First-principles data

Ba2CaMoO6 [C2/m] was studied in DD-RSH-CAM, where its computed band gap equals 4.63 eV.
Mn2Ti2CSi2 [I4/mmm] (constrained to the Mn2Zr2CSi2 lattice) was studied in PBEsol+DMFT, where its computed band gap equals 0.00 eV.
Cd2BiPO6 [Cmc2_1] was studied in DFT-HSE06, where its computed band gap equals 3.98 eV.
Ca3Mn2N4 [C2/m] (NSP calculation) was studied in vdW-DF-cx, where its computed band gap equals 0.00 eV.
SbGa3S4Te2 [Cm] was studied in DFT-r2SCAN, where its computed band gap equals 0.93 eV.
CsRbLiSb [P2_1/m] was studied in DD-r2SCANH, where its computed band gap equals 2.04 eV.
Ba3Sr3Pb2SbGe3 [C2] ((010) biaxial strain, ε = +1%) was studied in DFT-PBEsol, where its computed band gap equals 0.00 eV.
Sn3Si2 [R-3m] (at 0.5 GPa) was studied in DFT-r2SCAN, where its computed band gap equals 0.00 eV.
Within revTPSS, Sr3MoO6 [C2/m] is found to have a computed band gap of 2.30 eV.
Measurements on unstrained LaBi2O4Cl (P21/c) find a band gap of 2.79 eV (powder, optical absorption edge). Within HISS, LaBi2O4Cl [P4/mmm] ((001) biaxial strain, ε = +1%) is found to have a computed band gap of 2.53 eV.
In the lab, unstrained MgSe (zinc blende, F-43m) shows a band gap of 4.05 eV (300 K). Within mBJ, zinc-blende magnesium selenide [F-43m] ((001) biaxial strain, ε = -3%) is found to have a computed band gap of 4.03 eV.
Within DFT-HSE06, KRb3Li4Te4 [I4mm] is found to have a computed band gap of 3.11 eV.
Within DFT (LDA), MgPb3Sn2Se6 [P3m1] is found to have a computed band gap of 0.00 eV.
Within DFT-r2SCAN, V5Ru4Pt [P4/mmm] is found to have a computed band gap of 0.00 eV.
Within DFT-HSE06, InGeSb [P6_3mc] is found to have a computed band gap of 0.00 eV.
orthorhombic TiNiSi [Pnma] (+2% uniaxial strain along [100], other dimensions held) was studied in OFR2, where its computed band gap equals 0.00 eV.
AcLaTl2Te3Se [C2/m] (ordered, space group Cm, 42% unlike pairs) was studied in DFT-HSE06, where its computed band gap equals 1.82 eV.
Within DFT-r2SCAN, MgHgGe2P4 [I-4] (+1.2% uniaxial deformation along [001]) is found to have a computed band gap of 1.37 eV.
Ti4Ru2NiAl9 [P4mm] was studied in HSE12s, where its computed band gap equals 0.00 eV.
Within DSH, RbTl3I4 [Cmmm] is found to have a computed band gap of 3.75 eV.
Within MS-PBEl, BaCa3Te4 [Cmmm] is found to have a computed band gap of 1.98 eV.
Within DFT-HSE06, FeCuSi [Cmcm] (P = 8 GPa) is found to have a computed band gap of 0.00 eV.
Cu2ZnSiS3Te [Cm] (ordered, space group Cm, 50% unlike pairs) was studied in evGW0@r2SCAN, where its computed band gap equals 1.67 eV.
Zn7S3Se4 [Imm2] ((001) biaxial strain, ε = +0.5%) was studied in DFT-HSE06, where its computed band gap equals 2.58 eV.
V4InC2As [P-6m2] was studied in DFT-HSE06, where its computed band gap equals 0.00 eV.
Within PBEsol+DMFT, YTi2B2 [I4/mmm] (constrained to the LaTi2B2 lattice) is found to have a computed band gap of 0.00 eV.
Within r2SCAN+rVV10, Ba2WTiO6 [Fm-3m] (constrained to the Sr2WTiO6 lattice) is found to have a computed band gap of 0.00 eV.
BaPbRhGe2 [I4mm] was studied in DFT-HSE06, where its computed band gap equals 0.00 eV.
Sr3Zn2P4 [C2/m] was studied in SOGGA, where its computed band gap equals 0.00 eV.
Cr3Au5 [Cmmm] (P = 6 GPa) was studied in HISS (remark: not the ground state), where its computed band gap equals 0.00 eV.
Within TPSS, Hf4Se7Te [P3m1] ((0001) biaxial strain, ε = -3%) is found to have a computed band gap of 0.00 eV.
In the lab, GaAs0.75Sb0.25 (alloy, F-43m) shows a band gap of 1.08 eV (film, 300 K, photoemission). Within DFT (LDA), Ga4SbAs3 [P6_3mc] (remark: doubtful: the gap is so narrow that the bands may be crossed or inverted) is found to have a computed band gap of 0.13 eV.